First-principles data

At the r2SCAN level, AgBi₂IrO₆ in #146 shows a K0 of 88 GPa.

According to r2SCAN, Nb₂AlC MAX phase has a K0 of 185 GPa. Experiment gives Nb2AlC (P63/mmc) a bulk modulus of 208 GPa (powder, synchrotron X-ray diffraction in diamond-anvil cell).

According to r2SCAN, Ta₄Mo₃Rh in #47 has a K0 of 245 GPa.

At the r2SCAN+rVV10 level, Pd₂PtBi₆ in #162 shows a K0 of 83 GPa.

According to r2SCAN, B33 HfNi in #63 has a K0 of 162 GPa.

At the r2SCAN+rVV10 level, Rb₂Cr₂US₆ in #12 shows a K0 of 45 GPa.

At the r2SCAN+rVV10 level, CaSb2Te4 in R-3m shows a K0 of 32 GPa.

At the r2SCAN level, B2 CoBe shows a K0 of 208 GPa.

According to r2SCAN+U, CuNiGe₂O₆ in #15 has a K0 of 123 GPa.

At the r2SCAN level, SmTiO₃Cl in #12 shows a K0 of 96 GPa.

According to r2SCAN, Mg₄RhIn₃ in #123 has a K0 of 57 GPa.

At the r2SCAN level, CaLaCu₂O₅ in #123 shows a K0 of 147 GPa.

According to r2SCAN, La₂RuAu in #38 has a K0 of 65 GPa.

According to r2SCAN+rVV10, Ba₃CuAg in #12 has a K0 of 14 GPa.

At the r2SCAN level, PdHfF₆ in #163 shows a K0 of 33 GPa.

At the r2SCAN level, Pd₉InAl₂ in #123 shows a K0 of 174 GPa.

At the r2SCAN level, Ti₄Si₂CN in #164 shows a K0 of 183 GPa.

According to r2SCAN, HfCoRhGa in #216 has a K0 of 185 GPa.

At the r2SCAN level, A15 Nb₃Sb shows a K0 of 180 GPa.

At the r2SCAN level, La2Rh2PtSi3 in Amm2 shows a K0 of 136 GPa.

At the r2SCAN+U level, LiVSi₂O₆ in #14 shows a K0 of 103 GPa.

According to r2SCAN, DyCuW2O8 in P-1 has a K0 of 99 GPa.

According to r2SCAN, Sr₃Ga₂Si₄ in #12 has a K0 of 54 GPa.

At the r2SCAN level, SrAu in #63 shows a K0 of 43 GPa.